How well do first-principles methods describe LiMn(SO4)(OH) (P21/c)?

Volume
- calculated, r2SCAN+U: 10.6 Å³/atom
- experiment: 10.56 Å³/atom (diffraction)